Simulation summary

At the DFT-r2SCAN level, the (112) surface of Y2Ge5 (space group Pmmn) shows a surface energy per unit area of 0.84 J/m².

At the DFT-HSE06 level, Cd2SiO4 (space group Imma, orthorhombic) shows a calculated minimum vertical gap between the valence and conduction bands of 3.01 eV.

According to DFT-r2SCAN, Sc2HfN3 (space group P-3m1, trigonal) has a density ρ of 7.51 g/cc, an energy relative to competing phases of 13 meV atom⁻¹, an E_coh of 6.95 eV/atom and a N(EF) of 0.17 per eV per atom.

According to DFT-r2SCAN, Ba2CaSn2N2 (space group P21/m, monoclinic) has a ρ(300 K) of 55.6 μΩ·cm.

According to r2SCAN+rVV10, ReTe2 (space group P-1) has a r2SCAN-BTE κl ∥ a at 300 K of 22.65 W/m-K, a b-axis lattice thermal conductivity at 300 K from the Boltzmann transport equation with r2SCAN of 20.57 W/m-K, a c-axis κ_lat at 300 K from first-principles Boltzmann transport (r²SCAN) of 3.90 W/m-K, a Λ at κ_cum/κL = 0.5 (r2SCAN phonon BTE, 300 K) of 128.9 nm, a r2SCAN-BTE orientationally averaged lattice thermal conductivity at 300 K in the isotopically pure limit of 15.59 W/m-K and a relative weight of four-phonon processes in the scattering of heat-conducting phonons at 300 K (r2SCAN Boltzmann transport) of 1.6 %.

At the DFT-PBEsol level, Ca3Zn (space group Cmcm) (wavelength: 555, thickness: 10) shows a minimum ħω_p over polarizations of 3.05 eV, an intermediate-to-maximum principal plasma frequency ratio of 0.91, a reflectance at 555 nm of 70 %, a localized surface plasmon resonance quality factor −ε1/ε2 at 555 nm of 1.58, a lightness index L* of 87 and a CIELAB red–green component of -1.

According to DFT-r2SCAN, RhSb (space group Pnma) has a bulk modulus of 147 GPa.

At the r2SCAN+rVV10 level, K3GdI6 (space group C2) (remark: without LO-TO splitting) shows a highest Γ-point phonon frequency of 140 cm^-1.

According to r2SCAN+U, CuFeO3 (space group P2/m, monoclinic) has a volume per atom of 10.1 Å^3/atom.

According to DD-r2SCANH with spin-orbit coupling, Ag2S3 (space group Fdd2, orthorhombic) has a minimum direct energy gap less the fundamental gap with the dielectric-dependent hybrid DD-r²SCANH of 0.06 eV.

According to DFT-r2SCAN, chernovite-(Y) (YAsO4) has a r2SCAN-BTE phonon thermal conductivity at 300 K, maximised over all directions of 17.98 W/m-K.

According to r2SCAN+rVV10, o'-P2O5 (space group Pnma, orthorhombic) has a maximum zone-center phonon frequency without the nonanalytic correction of 1403 cm^-1, a Raman scattering efficiency of the strongest peak in the 120–400 cm⁻¹ range of 16.6 10⁻⁹ per cm and steradian, an integrated intensity of the strongest Raman peak between 120 and 400 cm⁻¹ relative to the whole spectrum of 8 % and a Raman efficiency summed over all non-longitudinal modes between 120 and 400 cm⁻¹ of 62.5 10⁻⁹ per cm and steradian.

At the DFT-PBEsol level, HfTi3N4 (space group Cmmm, orthorhombic) shows a density ρ of 7.95 g/cc, an energy relative to competing phases of 31 meV atom⁻¹ and a N(EF) of 0.41 per eV per atom.

At the DFT-r2SCAN level, Nb2N3 (space group Pnma) shows a rigidity modulus of 150 GPa and an elastic modulus (E) of 390 GPa.

At the DFT-HSE06 level, Cu2ZnO4 (space group I41/amd, tetragonal) shows a HSE06 lattice thermal conductivity in the a direction at 300 K from the phonon BTE of 38.56 W/m-K, a bb component of the lattice thermal conductivity tensor at 300 K (BTE with HSE06 force constants) of 38.56 W/m-K, a BTE-predicted c-direction phonon thermal conductivity κph at 300 K in HSE06 of 7.61 W/m-K, a thermal-conductivity-weighted median phonon mean free path at 300 K from HSE06 BTE calculations of 59.8 nm, an average isotopically pure lattice thermal conductivity at 300 K (BTE, HSE06) of 29.72 W/m-K and a fraction of the scattering of heat-carrying phonons arising from four-phonon (4ph) processes in an HSE06 Boltzmann transport calculation at 300 K of 6.3 %.

At the r2SCAN+rVV10 level, Cd3ZnS4(211) (space group P-43m, cubic) shows a surface energy per unit area of 0.80 J/m².

According to r2SCAN+U, Ba2CoReO6 (space group Fm-3m) has a volume per atom of 13.3 Å^3/atom.

At the r2SCAN, with independent particles level, BaCoO2 (space group P3121) (gap: own, wavelength: 365, period: 100, width: 30, height: 150) shows a n (film, λ = 365 nm) of 2.30 and a film extinction coefficient at 365 nm of 0.80.

According to DFT-r2SCAN, MnFeAs (space group P-62m, hexagonal) (remark: the magnetic order is undecided) has a net spin moment of 0.00 μ_B/atom.

At the DFT-HSE06 level, Sr3Hf2O7 (space group Cmcm, orthorhombic) shows a calculated Eg of 5.57 eV.

According to DD-RSH-CAM with spin-orbit coupling, La3BiO7 (space group Cmcm, orthorhombic) has a calculated Eg of 3.83 eV.

Experiment gives CaCd2As2 (P-3m1) a volume of 23.99 Å³/atom (diffraction). At the DFT-r2SCAN level, CaCd2As2 (space group P-3m1) shows a volume per atom of 24.2 Å^3/atom.

At the DFT-r2SCAN level, the (101) surface of Li2CoGa8 (space group P4/mmm) (no spin) shows a surface energy per unit area of 0.78 J/m².

At the DFT-r2SCAN level, BaRh2Si9 (space group C2/c, monoclinic) shows a rigidity modulus of 79 GPa and an elastic modulus (E) of 194 GPa.